L12 Ni3Si ((001) in-plane biaxial strain of -1%) was studied in PBEsol, where its volume equals 10.3 Å^3/atom.
Within PBE, InGa4AlSb6 (Cm) ((001) in-plane biaxial strain of -1.5%) is found to have a volume of 30.5 Å^3/atom.
Within PBEsol, MoB2 (P6_3/mmc) ((11-20) in-plane biaxial strain of +3%) is found to have a lattice strain Δd/d0 of the (11-20) planes of -1.450 %.
Within PBEsol, FePt3Ni2 (P2/m) is found to have a volume of 13.0 Å^3/atom.
Within PBEsol, PtSTe (Cm) is found to have a shortest Te nearest-neighbour distance of 2.623 Å and a maximum first-shell Te–neighbour separation r_max of 2.674 Å.
Within PBE+D3(BJ), MoReS2Te2 (Pm) is found to have a lattice constant a of 5.790 Å, a lattice parameter b of 3.242 Å, a lattice parameter c of 13.30 Å, a density of 8.020 g/cc, an average nearest-neighbor distance of 2.491 Å and a β (conventional cell) of 93.87 degrees.
Cs2FeCoF6 (P-3m1) was studied in PBE+U, where its calculated Eg sampled on the k-grid (possibly larger than the full-zone gap, set to 0 when less than 0.1 eV) equals 2.67 eV.
3C-SiC (F-43m) (+3% biaxial strain in the (110) plane) was studied in PBEsol (remark: without LO-TO splitting), where its ω_max(Γ) equals 763 cm-1. In experiments on unstrained SiC (3C (zinc blende), F-43m), the highest zone-centre phonon is 797.5 cm⁻¹ (292 K, FTIR reflectance).
Within LDA, a sheet of CoNiBr4 (+1.5% biaxial strain in its plane) is found to have a highest spin moment of any atom of 2.295 Bohr magnetons, an elastic strain energy of 3.225 meV/atom and an average in-plane stress (tensile positive) of 0.921 N/m.
Within PW91, CsCl-type SrCd is found to have a volume of 33.3 Å^3/atom. In the lab, SrCd (Pm-3m) shows a volume of 32.07 Å³/atom (diffraction).
ordered Si0.75Sn0.25 (P-4m2) ((001) in-plane biaxial strain of +1.6%) was studied in PBEsol, where its calculated Eg^dir equals 0.371 eV.
LuNbSe4 (P-6m2) (+1% biaxial strain in the (0001) plane, other dimensions held) was studied in PBE, where its density of states within about 0.2 eV of the Fermi energy equals 1.108 states/eV per atom.